Q: What does r²SCAN give for MgFe2O4 (Imma)?
A: The average volume per atom is 10.4 A^3/atom.
In experiments on MgFe2O4 (P4122), the volume is 9.98 Å³/atom (diffraction).

Task: estimate the rev-vdW-DF2 result for SnHf4S7Se3 (P3m1).
Answer: ΔHf -1.38 eV per atom

Task: estimate the rVV10 result for C18H4I4N4S4 (P-1).
Answer: VRH shear modulus G 7.36 GPa, aggregate Young's modulus Y (VRH) 19.35 GPa and ν (Hill average) 0.315

Task: estimate the r²SCAN result for FeCoNi2B4 (iron cobalt nickel boride) (Pm) (+3% [100] uniaxial strain).
Answer: near-Fermi-level density of states (DOS, window half-width ≈ 0.2 eV) 0.425 states/eV per atom, total energy per atom referenced to zero strain 7.568 meV atom⁻¹ and uniaxial tensile stress (negative in compression) 10.03 GPa

Q: What does TPSSh give for C8H7BrO2 (P-1) (+2% biaxial strain in the (001) plane)?
A: The calculated band gap is 3.25 eV.

Q: What does PET-MAD-S 1.6 (machine-learned potential) give for TaAsP (P2/c) (-0.8% uniaxial strain along [010])?
A: The average volume per atom is 16.9 A^3/atom.

Task: estimate the HSE06 result for intermetallic RhCo3 (Imm2).
Answer: near-Fermi-level density of states (DOS, window half-width ≈ 0.2 eV) 0.445 states/eV per atom, degree of spin polarisation around EF -44.74 % and largest on-site spin moment 2.155 μ_B

Task: estimate the rev-vdW-DF2 result for Ge2S3H2 (R-3) (P = 6 GPa).
Answer: calculated band gap 1.39 eV

Task: estimate the rVV10 result for He (Im-3m) (P = 2 GPa).
Answer: effective mass of electrons 1.00 m_0

Task: estimate the optPBE-vdW result for intermetallic CuAuLi8 (I41/a) ((001) biaxial strain, ε = +0.5%).
Answer: average volume per atom 16.2 A^3/atom

Task: estimate the PBEsol+D3 result for Cd6S2Se3Te (Pm).
Answer: harmonic average of the effective mass of holes over crystal directions 0.194 m_0

Q: What does HSE06 give for Zr3SiAs (Cmcm)?
A: The near-Fermi-level density of states (DOS, window half-width ≈ 0.2 eV) is 0.499 states/eV per atom.